DFT results

According to r²SCAN+U, Mn2V3O8 in Cm, no. 8 has a magnetization M of 0.00 Bohr magnetons per atom.

According to r²SCAN+U with independent particles and HSE06's gap, at long wavelengths, Fe3O4 in I41/amd (gap: HSE06, wavelength: 589, thickness: 500) has an independent-particle refractive index in the long-wavelength limit of 2.26 and a zero-frequency birefringence at the independent-particle level of 0.006. In the lab, Fe3O4 (inverse spinel, Fd-3m) shows a refractive index of 2.42.

According to DFT (r2SCAN), Mg2PtO4 in Cmmm has a formation energy of -1.99 eV atom⁻¹.

At the r²SCAN+U level, LiCuNiF6 in R3, no. 146 shows a calculated VBM–CBM gap of 1.37 eV.

According to r²SCAN+D4, ordered C3OBr2Cl in P21/c, no. 14 has a theoretical density of 2.88 g/cm^3 and an E_hull (compound itself excluded from the hull) of 309 meV atom⁻¹.

At the DFT (r2SCAN) level, TmCd3 in Cmcm, no. 63 (without spin polarization) shows a volume of 22.6 Å³ per atom. When TmCd3 (Cmcm) is measured, the volume is 22.60 Å³/atom (diffraction).

At the r²SCAN+rVV10 level, UO2(OH)2·H2O in Pnc2, no. 30 shows a valence-band DOS effective mass of 7.77 mₑ, an energy separation to the next band at the valence band maximum of 0.09 eV and a minimum energy spacing between the highest and second-highest valence bands near the band edge of 0.00 eV.

According to PET-OMat, by heating in classical dynamics, Ca2Fe3O8 in C2, no. 5 (temperature: 800) has a temperature of the first symmetry change of the time-averaged structure in molecular dynamics with a universal interatomic potential of 575 K.